## CdCl2-type CoCl2 [R-3m], sheet, 2 layers
PBE+U results
theoretical band-gap energy: 2.9 eV
measured: CoCl2 (R-3m): band gap = 3.9 eV (film, 1 layer, scanning tunnelling spectroscopy at low temperature)

## monoclinic TiPdSi$_2$(010) surface [P2$_1$/m], thickness t = 5.3 Å
PBE results
E$_{vac}$ − E$_F$: 4.5 eV

## monoclinic In$_3$Ga$_2$AlN$_6$ [Cm]
PET-OMat-S (machine-learned potential) results
E$_{form}$: -0.3 eV per atom

## trigonal CoNiAs$_2$(11$\bar{2}$0) surface [P$\bar{3}$m1], thickness t = 7.2 Å
PBE results
average nearest-neighbor distance: 2.329 Å
vertical distance between the film's topmost and bottommost nuclei: 5.752 Å
shortest interatomic distance d$_{min}$: 2.257 Å

## MnP-type rhodium monogermanide(100) surface, thickness t = 8.6 Å
PBE results
electronic DOS in a window of about ±0.2 eV centered on the Fermi energy: 0.673 states/eV per atom

## cubic CdNi$_2$O$_4$ [Fd$\bar{3}$m]
PBEsol results
electronic DOS in a window of about ±0.4 eV centered on the Fermi energy: 0.526 states/eV per atom
spin polarization P close to the Fermi level: 75.04 %
maximum local spin moment: 0.737 μB

## matlockite-type BaFCl [P4/nmm], O substituting for F, 25% O
mBJ results
total spin moment m$_s$ of the cell: 1 μB
maximum local spin moment: 0.748 μB

## trigonal WMoS$_2$Se$_2$ [P3m1], neutral $\mathrm{Mo_{W}}$, supercell size: 24 atoms, reference: pure elements
MACE-MPA-0+D3(BJ) (machine-learned potential) results
energy of formation: -0.3 eV

## Nb$_2$SC MAX phase [P6$_3$/mmc]
PBEsol results
average volume per atom: 13 Å³/atom

## Hg2SSe [P3m1], neutral Se vacancy, under -0.75% of biaxial strain in the (0001) plane, 36-atom cell, from the pure elements
MACE-MPA-0 (machine-learned potential) results
energy of formation: 1.6 eV

## rhombohedral antimony(III) bromide [R$\bar{3}$], ultrathin sheet, 2-layer slab
r²SCAN+D3(BJ) results
IP: 7.0 eV

## GeSnO4 [Cmmm], (010) surface, 10.0 Å film
r²SCAN results
E$_{vac}$ − E$_{CBM}$: 6.0 eV

## BaSrLiReO6 [F-43m]
SevenNet-l3i5 (machine-learned potential) results
G$_{VRH}$: 42.60 GPa
Young's modulus E in the Hill approximation: 110.2 GPa
highest zone-center phonon frequency of the computed cell: 790.8 cm⁻¹
VRH Poisson's ratio: 0.293
longitudinal wave speed c$_L$ in a polycrystal: 4.766 km/s
shear sound speed (polycrystalline): 2.577 km/s

## beta-TaNO(001) surface, thickness t = 7.6 Å
vdW-DF-cx results
remark: doubtful: it includes the strain energy of another functional's geometry
γ$_{surf}$: 2.0 J m-2

## rhombohedral zinc germanium diarsenide [R3m]
r²SCAN results
electronic DOS in a window of about ±0.4 eV centered on the Fermi energy: 0.139 states/eV per atom

## monoclinic ordered PdGe$_{0.5}$Si$_{0.5}$(001) surface [P2$_1$/m], thickness t = 18.9 Å
MACE-MPA-0 (machine-learned potential) results
γ$_{surf}$: 1.0 J m-2

## trigonal Cd$_4$Hg$_2$SSe$_5$ [P3m1], neutral $\mathrm{V_{Cd}}$ (site 4 of 4), supercell size: 36 atoms, reference: pure elements
LDA results
remark: doubtful: it includes the strain energy of another functional's geometry
energy of formation: 3.5 eV

## trigonal ordered Si$_{0.125}$Ge$_{0.875}$ [P3m1], $\mathrm{Sb_{Ge}}$ (site 5 of 7), 1 of 28 replaced
PBEsol results
theoretical ε(lowest unoccupied) − ε(highest occupied): 0.000 eV

## monoclinic HfZrSe$_2$Te$_2$ [P2/m]
PBE+D3(BJ) results
average volume per atom: 26 Å³/atom

## rhombohedral Li$_2$CdSnGe$_2$ [R3m]
PET-OMAD-S (machine-learned potential) results
G$_{VRH}$: 21.17 GPa
Young's modulus E in the Hill approximation: 54.82 GPa
C11: 76.95 GPa
C12: 33.76 GPa
C13: 26.81 GPa
C33: 72.58 GPa

## Zn2SiO4 [I-42d], (110) surface, 9.9 Å film
PBE results
E$_{vac}$ − E$_{CBM}$: 5.4 eV

## rhombohedral carbon [R$\bar{3}$m], ultrathin sheet, 2-layer slab
LDA results
E$_{vac}$ − E$_F$: 4.7 eV
measured: C (graphene, P63/mmc): work function = 4.6 eV (monolayer)

## cubic ordered Sn$_{0.25}$Si$_{0.75}$C [P$\bar{4}$3m], $\mathrm{Al_{Sn}}$, 1 of 8 replaced
LDA results
maximum local spin moment: 0.035 μB

## BiCuSeO [P4/nmm], (100) surface, 7.8 Å film
LDA results
remark: doubtful: it includes the strain energy of another functional's geometry
γ$_{surf}$: 0.6 J m-2